[PET-OMat-S (machine-learned potential)] CaRu3SnGe [P-6m2, No. 187] (remark: without LO-TO splitting): ω_max(Γ) = 270 cm-1
[PBEsol] TaNbAg3 [Cmcm] (remark: without LO-TO splitting): ω_max(Γ) = 205 cm-1
[PET-OMAD-S (machine-learned potential)] 4H-Ag, -2% (0001) biaxial strain (remark: without LO-TO splitting): ω_max(Γ) = 175 cm-1
[r2SCAN] CsSrGaCl6 [P312, No. 149] (remark: without LO-TO splitting): ω_max(Γ) = 273 cm-1
[PET-MAD-S 1.6+D3(BJ) (machine-learned potential)] ordered GaP0.75Sb0.25 [Amm2, No. 38], in the In4P3Sb lattice (remark: without LO-TO splitting): ω_max(Γ) = 280 cm-1
[PBEsol] Pb2ScNbO6 [Fm-3m, No. 225], in the Pb2AlNbO6 lattice (remark: without LO-TO splitting): ω_max(Γ) = 957 cm-1
[MACE-MPA-0 (machine-learned potential)] Zr2PdAg3In2 [P-4m2, No. 115] (remark: without LO-TO splitting): ω_max(Γ) = 178 cm-1
[MACE-MPA-0 (machine-learned potential)] rock-salt BiSe (remark: without LO-TO splitting): ω_max(Γ) = 43 cm-1; vs lab value: BiSe (P-3m1): highest zone-centre phonon = 156 cm⁻¹ (single crystal, Raman at room temperature)